* Mn2YBC in Cm, monoclinic: r2SCAN meta-GGA V/N 12 Å3/atom
* C14H28MnN6O4S2 in P-1: r2SCAN+rVV10 V/N 9 Å3/atom
* Bi2WTi4 in I4/mcm, tetragonal: r2SCAN meta-GGA V/N 21 Å3/atom
* AlGaCr4C2 in P-6m2, hexagonal: r2SCAN meta-GGA V/N 11 Å3/atom
* Ca6N3IBr2 in P-3m1: r2SCAN meta-GGA V/N 21 Å3/atom
* ordered Cs0.2K0.8Cl in Immm, orthorhombic: r2SCAN+rVV10 V/N 33 Å3/atom
* Mg2BaGeSi in I4mm, tetragonal: r2SCAN meta-GGA V/N 24 Å3/atom
* KF in Pm-3m: r2SCAN meta-GGA V/N 16 Å3/atom; vs measured: KF (Fm-3m): volume = 19.11 Å³/atom (diffraction)
* IrNiBaAs2 in I-4m2, tetragonal: r2SCAN meta-GGA V/N 21 Å3/atom
* Ru3NiZr4 in Pmmm, orthorhombic: r2SCAN meta-GGA V/N 17 Å3/atom
* PtCa2Ge in Amm2, orthorhombic: r2SCAN meta-GGA V/N 25 Å3/atom
* ordered LaGe1.5Si0.5 in Pmm2, orthorhombic: r2SCAN meta-GGA V/N 24 Å3/atom
* Al3RuSc4 in P4/mmm, tetragonal: r2SCAN meta-GGA V/N 18 Å3/atom
* In2PtLa5 in Pbam, orthorhombic: r2SCAN meta-GGA V/N 33 Å3/atom
* Pt5RhNi4 in P4/mmm, tetragonal: r2SCAN meta-GGA V/N 13 Å3/atom
* RaGdCuSe3 in Cmcm: r2SCAN+rVV10 V/N 27 Å3/atom
* MnBa2RbCl8 in P-1, triclinic: r2SCAN+U+rVV10 V/N 29 Å3/atom
* SnPaBr6 in C2/m, monoclinic: r2SCAN+rVV10 V/N 36 Å3/atom
* Sr2SnGeTe5 in Cmc21: r2SCAN+rVV10 V/N 33 Å3/atom
* Al3AgCu4 in Pmma, orthorhombic: r2SCAN meta-GGA V/N 13 Å3/atom
* Y2Sn3 in P-1: r2SCAN meta-GGA V/N 27 Å3/atom
* KUO5C in P63/mmc, hexagonal: r2SCAN+U V/N 14 Å3/atom
* Ga16Pt3La4 in P4/mmm, tetragonal: r2SCAN meta-GGA V/N 20 Å3/atom
* Nb2SnC in C2/m: r2SCAN meta-GGA V/N 16 Å3/atom
* Pr2GeBr2 in P-3m1: r2SCAN+rVV10 V/N 32 Å3/atom
* Ca2MgPd3Ge4 in P-4m2: r2SCAN meta-GGA V/N 19 Å3/atom
* La2PN4 in Pnma, orthorhombic: r2SCAN meta-GGA V/N 14 Å3/atom
* YMg2Sn2 in Cmcm: r2SCAN meta-GGA V/N 24 Å3/atom
* PtRhO4 in I41md: r2SCAN meta-GGA V/N 11 Å3/atom
* IrNi2 in Immm, orthorhombic: r2SCAN meta-GGA V/N 12 Å3/atom
* Zn2NaCs3H8 in P-3m1, trigonal: r2SCAN meta-GGA V/N 19 Å3/atom
* Co(CH4N2S)2(SCN)2 in P-1, triclinic: r2SCAN+rVV10 V/N 12 Å3/atom; vs measured: volume = 12.28 Å³/atom (293 K, diffraction)